{"compound": "V₅B₆", "space_group": "Pmma, no. 51", "method": "r2SCAN meta-GGA", "net magnetization [Bohr magnetons per atom]": 0.00}
{"compound": "tetragonal BaTiO₃(100) deposited on PbBrF(001)", "method": "r²SCAN+rVV10 with HSE06 band edges", "hole barrier from BaTiO₃ into PbBrF [eV]": 1.10, "electron barrier from PbBrF into BaTiO₃ [eV]": 1.13}
{"compound": "P6/mmm ZrB2(10-11) on F-43m AlSb(110)", "method": "r²SCAN+rVV10 with HSE06 band edges", "remark": "this method failed a lab check: a barrier's change between two metals on one substrate", "barrier height Φ_Bn [eV]": 0.785, "barrier height Φ_Bp [eV]": 0.770}
{"compound": "AlAsSb (75% Sb)/HgZnTe (25% Hg) on GaSb(110)", "method": "HSE06 with spin–orbit coupling", "hole barrier from AlAs₀.₂₅Sb₀.₇₅ into Hg₀.₂₅Zn₀.₇₅Te [eV]": 0.0707, "calculated band gap of AlAs₀.₂₅Sb₀.₇₅ [eV]": 1.46, "calculated band gap of Hg₀.₂₅Zn₀.₇₅Te [eV]": 1.29}
{"compound": "Ti₄Mn₃Fe₅", "space_group": "P6̄m2, no. 187", "method": "r2SCAN meta-GGA", "volume per atom [A^3/atom]": 13.5}
{"compound": "L12 Pt3In", "space_group": "Pm-3m", "method": "r2SCAN meta-GGA", "volume per atom [A^3/atom]": 16.2, "experiment": "volume = 15.86 Å³/atom (diffraction)"}
{"compound": "Pbcn Mo2C(101) on R-3 BaSnF6(11-20)", "method": "r²SCAN+rVV10", "minimum interfacial distance [Å]": 2.12, "interface dipole [eV]": 0.191}
{"compound": "MnAl(201)/cubic ZnS(110) interface", "method": "r²SCAN+rVV10", "minimum interfacial distance [Å]": 2.28, "interface dipole [eV]": -0.162}
{"compound": "t-ZrO₂(001)/Si(100) interface, coincidence cell 2", "method": "r²SCAN+rVV10", "work of separation [J m⁻²]": 1.34, "minimum interfacial distance [Å]": 1.71, "interface dipole [eV]": -0.510}
{"compound": "BaF₂(111)/rhombohedral InSe(0001) interface", "method": "r²SCAN+rVV10", "work of separation [J m⁻²]": 0.216, "minimum interfacial distance [Å]": 3.08, "interface dipole [eV]": -0.240}
{"compound": "ZnO(112̄0)/CaF₂(110) interface, coincidence cell 3", "method": "r²SCAN+rVV10", "work of separation [J m⁻²]": 0.693, "minimum interfacial distance [Å]": 1.98, "interface dipole [eV]": 1.11}
{"compound": "P42/mnm IrO2(100) on P42/mnm MgSb2O6(100)", "method": "r²SCAN+rVV10", "remark": "this method failed a lab check: work of separation", "work of separation [J m⁻²]": 3.97}
{"compound": "Ti(0001)/BaMoO₃(111) interface", "method": "r²SCAN+rVV10", "work of separation [J m⁻²]": 3.35, "minimum interfacial distance [Å]": 1.96, "ΔΦ (Ti relative to BaMoO₃) [eV]": 0.816}
{"compound": "ZrSi₂N₄", "space_group": "P3̄m1, no. 164", "method": "r2SCAN meta-GGA", "D_calc [g/cc]": 4.28, "decomposition energy ΔE_d (compound minus competing phases) [meV per atom]": 256, "cohesion energy [eV atom⁻¹]": 6.08}
{"compound": "Fm-3m NaF(100) on I41/amd ThSiO4(110)", "method": "r²SCAN+rVV10 with HSE06 band edges", "hole barrier from NaF into ThSiO₄ [eV]": -2.52, "electron barrier from ThSiO₄ into NaF [eV]": -0.491}
{"compound": "AlN(101̄0)/Mg₂SiO₄(100) interface", "method": "r²SCAN+rVV10", "work of separation [J m⁻²]": 2.98, "minimum interfacial distance [Å]": 1.89, "interface dipole [eV]": 2.06}
{"compound": "Al(111) in contact with AlF₃(011̄2) (rhombohedral trifluoride structure)", "method": "r²SCAN+rVV10", "remark": "this method failed a lab check: a work of adhesion's change between two substrates", "work of separation [J m⁻²]": 0.500, "work of adhesion W_ad (at most 2γ_metal) [J m⁻²]": 0.498, "θ_c [°]": 121}
{"compound": "AlN(101̄0)/InF₃(101̄4) interface", "method": "r²SCAN+rVV10", "work of separation [J m⁻²]": 2.93, "minimum interfacial distance [Å]": 1.70, "interface dipole [eV]": -3.01}
{"compound": "VW₃C₄", "space_group": "P6₃/mmc, no. 194", "method": "r2SCAN meta-GGA", "K_0 [GPa]": 373}
{"compound": "In0.1875Ga0.8125As0.625Sb0.375/In0.125Al0.625Ga0.25As0.375Sb0.625 on InP(001)", "method": "HSE06 with spin–orbit coupling", "electron barrier from In₀.₁₈₇₅Ga₀.₈₁₂₅As₀.₆₂₅Sb₀.₃₇₅ into In₀.₁₂₅Al₀.₆₂₅Ga₀.₂₅As₀.₃₇₅Sb₀.₆₂₅ [eV]": 0.693, "hole barrier from In₀.₁₈₇₅Ga₀.₈₁₂₅As₀.₆₂₅Sb₀.₃₇₅ into In₀.₁₂₅Al₀.₆₂₅Ga₀.₂₅As₀.₃₇₅Sb₀.₆₂₅ [eV]": 0.0784, "calculated band gap of In₀.₁₈₇₅Ga₀.₈₁₂₅As₀.₆₂₅Sb₀.₃₇₅ [eV]": 0.552, "calculated band gap of In₀.₁₂₅Al₀.₆₂₅Ga₀.₂₅As₀.₃₇₅Sb₀.₆₂₅ [eV]": 1.32}
{"compound": "NaBr(110) deposited on SrAgP(101̄0)", "method": "r²SCAN+rVV10 with HSE06 band edges", "hole barrier from NaBr into SrAgP [eV]": -3.82, "electron barrier from SrAgP into NaBr [eV]": 0.574}
{"compound": "BiTeBr on Sb2Te3", "method": "r²SCAN+rVV10", "remark": "unreliable, as it has next to no gap", "areal binding energy [meV/Å^2]": 11.4, "interfacial distance [Å]": 3.53, "interface dipole [eV]": 0.0841}
{"compound": "YPt₂O₄", "space_group": "I4₁/a, no. 88", "method": "r2SCAN meta-GGA", "formation energy from the elements [eV atom⁻¹]": -1.82}
{"compound": "Y₃CoNi₂Al₃(213̄1) slab", "space_group": "P6̄2m, no. 189", "system": "no spin", "method": "DFT (PBEsol)", "E_surf [J m⁻²]": 1.59}
{"compound": "BeO(101̄0) deposited on MnTiO₃(0001)", "method": "r²SCAN+rVV10 with HSE06 band edges", "hole barrier from BeO into MnTiO₃ [eV]": -1.43, "electron barrier from MnTiO₃ into BeO [eV]": 4.81}
{"compound": "NbS", "space_group": "P6̄m2, no. 187", "method": "r2SCAN meta-GGA", "D_calc [g/cc]": 6.64, "decomposition energy ΔE_d (compound minus competing phases) [meV per atom]": 83, "cohesion energy [eV atom⁻¹]": 5.76, "DOS at E_F [per eV per atom]": 0.63}
{"compound": "Sr in Cu at 650 K", "method": "r2SCAN meta-GGA", "free energy of solute segregation to grain boundaries [eV]": -1.95, "segregation energy at the most favourable site [eV]": -2.33, "volume misfit of the solute atom [Å3]": 20.6}
{"compound": "TiSe₂(0001)/SrTe(100) interface", "method": "r²SCAN+rVV10", "minimum interfacial distance [Å]": 3.31, "interface dipole [eV]": 0.852}
{"compound": "Fm-3m BaS(100) on P3121 Te(10-10)", "method": "r²SCAN+rVV10 with HSE06 band edges", "hole barrier from BaS into Te [eV]": -1.23, "electron barrier from Te into BaS [eV]": 1.42}
{"compound": "SiGe (90.625% Ge)/Si₀.₅₆₂₅Ge₀.₃₇₅Sn₀.₀₆₂₅ on Si₀.₇₅Ge₀.₂₅(001)", "method": "HSE06 with spin–orbit coupling", "electron barrier from Si₀.₀₉₃₇₅Ge₀.₉₀₆₂₅ into Si₀.₅₆₂₅Ge₀.₃₇₅Sn₀.₀₆₂₅ [eV]": -0.231, "hole barrier from Si₀.₀₉₃₇₅Ge₀.₉₀₆₂₅ into Si₀.₅₆₂₅Ge₀.₃₇₅Sn₀.₀₆₂₅ [eV]": 0.318, "calculated band gap of Si₀.₀₉₃₇₅Ge₀.₉₀₆₂₅ [eV]": 0.634, "calculated band gap of Si₀.₅₆₂₅Ge₀.₃₇₅Sn₀.₀₆₂₅ [eV]": 0.721}
{"compound": "GaN covered by Al₀.₆P₀.₄O₁.₉", "method": "r²SCAN with hybrid band edges", "remark": "a learned potential made the glass", "hole barrier from GaN into Al₀.₆P₀.₄O₁.₉ [eV]": 1.64}
{"compound": "Ti₆AuIn", "space_group": "Pm3̄, no. 200", "method": "r2SCAN meta-GGA", "K_0 [GPa]": 125}